crystal & space group & case & experiment & method & remark & result \\
\hline
atomic O adsorbed on Si-terminated PtSi(011) (axes b < a < c) & - & surface cell area 1.58 nm² & - & optB88-vdW//rev-vdW-DF2 & not checked against measurements; the surface itself rearranges; lies above a mixture of thinner and denser layers in rev-vdW-DF2; may be far too high, as forms that rebuild the surface were set aside & average formation energy per adsorbed species at 10.1 per square nanometre, relative to O2 in the gas phase -2.94 eV \\
a 5-atom Al cluster on a free monolayer of MoS2, with one top S in 16 missing & - & lowest form found, unreacted with the surface & - & rev-vdW-DF2 & the same calculation in r2SCAN+rVV10 missed its lab check; the flat form isn't level & excess energy per atom relative to the bulk metal 0.69 eV; energy released per atom on forming the adsorbed cluster from free gas-phase atoms (positive if exothermic) 2.65 eV \\
the gas-phase dissociation BH2Et → BH2 + C2H5 & - & - & - & B2GP-PLYP-D3(BJ)//ωB97X-D3(BJ) & not checked against measurements & bond dissociation energy at 0 K 4.24 eV \\
rearranged, fluorinated (110) surface of rutile TiO2 with terminal and bridging fluorine, after adsorbing 1.7 molecules of HF per square nanometer & - & removal of one surface atom as TiF4(g), 1.15 nm² surface cell & - & rev-vdW-DF2//r2SCAN+rVV10 & not checked against measurements; a rebuilt layer, which a real surface needn't reach; an upper bound; sensitive to the slab's thickness & energy of removal at the most favourable site found, using surface ligands where any are needed 1.99 eV \\
As substituting for one Al atom at a depth of 2.2 Å in Al/Ir-terminated IrAl(110) & - & - & - & rev-vdW-DF2 & this method missed its lab check on pure metals & formation energy of substitutional As at the Al site relative to AsH3(g) − 3/2 H2(g) and Al(s) 1.85 eV; energy change on moving the impurity to this site from an equivalent site 4.4 Å below the surface -0.76 eV \\
non-crystalline Hf2Si2O5N2 & - & reaction Si-O + HF → Si-F + H-O of one molecule with one Si-O bond, at one 1.6 Å bond picked for a low transition state, with the attacked Si bonded to 3 O and 1 N, and the leaving O to 1 Si and 1 Hf at an angle of 137° to the bond & - & r2SCAN+rVV10 & this method missed its lab check on reaction energies; a learned potential made the glass; other bonds change too; the search is unsure in glasses with a metal; the attacked bond doesn't fully break & reaction energy relative to the gas-phase molecule and the pristine glass (negative = exothermic) -0.89 eV \\
CdTe & F-43m & slip by 1/2[1-10] on (111), in the shuffle set, under 3% tensile strain along the plane's normal, counting the work against that constant stress & - & LDA on r2SCAN geometries & not checked against measurements & unstable stacking-fault energy, relaxed only along the normal 513 mJ/m² \\
Mo(CH3NCH2) adsorbed on Si-terminated Mo3Si(110) & - & - & - & rev-vdW-DF2 & - & minimum Mo-Mo bond length between adsorbate and surface 2.37 Å; closest Mo(ads)–Si(surf) contact 2.60 Å; closest N(ads)–Si(surf) contact 1.87 Å; d_Mo–C of the adsorbed species 2.19 Å; longest C-H bond length in the adsorbate 1.10 Å; d_Mo–N of the adsorbed species 2.17 Å \\
Co substituting for Ni at the Σ5 (310)[001] symmetric tilt grain boundary in CsCl-type NiAl & - & 1.29 solute atoms per nm² & - & PBEsol + Landauer transport & the same calculation in r2SCAN missed its lab check on pure metals' clean boundaries; the solute hardly binds there; the solute's site lies off the boundary plane; what a magnetic solute adds depends strongly on the functional; the functionals differ on the solute's moment; may not be converged; its magnetic state is unsure & spin-up resistance-area product 1.22 fΩ m²; spin-down channel area-specific resistance 1.22 fΩ m² \\
RuCpEt(CO)2 adsorbed on TiN(111), with a full layer of O in the places of the next N & - & non-dissociative adsorption, θ = 1.08 nm⁻² & - & vdW-DF2 & not checked against measurements; an idealized termination & adsorption energy (negative if bound) -0.60 eV \\
lanthanum aluminum oxide & No. 74 & - & LaAlO3 (rhombohedral perovskite, R-3c): band gap 5.5 eV (single crystal, 300 K, VUV optical absorption) & DD-PBE0 on r2SCAN+rVV10 geometries & its symmetry isn't settled & theoretical band gap E_g 5.53 eV \\
the reaction PH* → H* + P* on Si-terminated CoSi2(111) & - & - & - & optB88-vdW//rev-vdW-DF2 & the same calculation in rev-vdW-DF2 missed its lab check & activation energy (E_a) relative to the adsorbed reactant state 0.63 eV \\
initially clean Cu(110) with 1.4 Cl atoms added per nm² & - & recoil ejection of CuCl from the surface, kick along the outward normal to the group CuCl as a whole with ligands that it shared with its neighbours, which has 7 Cu-Cu and 1 Cl-Cu bonds to the surface and whose Cu lies 1.83 Å below the highest atom, 0.72 nm² cell at 0 K, one trajectory after a recoil of 4.452 eV & - & r2SCAN molecular dynamics & - & maximum atomic displacement in the slab as the CuCl clears the surface 0.26 Å \\
gas-phase dissociative attachment (e + Pt(C2H4)(CO)2 → CO + Pt(C2H4)(CO)⁻) & - & - & - & B2GP-PLYP-D3(BJ)//ωB97X-D3(BJ) & not checked against measurements & thermochemical onset at 0 K 0.72 eV \\
amorphous In-Ga oxide (In:Ga = 3:1) & - & O atom (bonded to 3 Ga; 2.94 Å from the defect) at an O vacancy holding one H (charge +1; as H on metal; the missing O was bonded to 1 In and 2 Ga; nearest metals Ga at 2.1 Å, In at 2.3 Å, Ga at 2.7 Å, Ga at 3.3 Å and In at 3.5 Å) & - & LAK on r2SCAN geometries & such values missed their lab check; a learned potential made the glass & ¹⁷O quadrupolar coupling constant C_Q 4.08 MHz \\
adsorbed SiH4 on hydroxylated alpha-Al2O3(0001), 15.3 bridging OH/nm² & - & non-dissociative adsorption, θ = 0.73 nm⁻² & - & ωB97M-V//r2SCAN+rVV10 & not checked against measurements & adsorption energy (negative if bound) -0.34 eV \\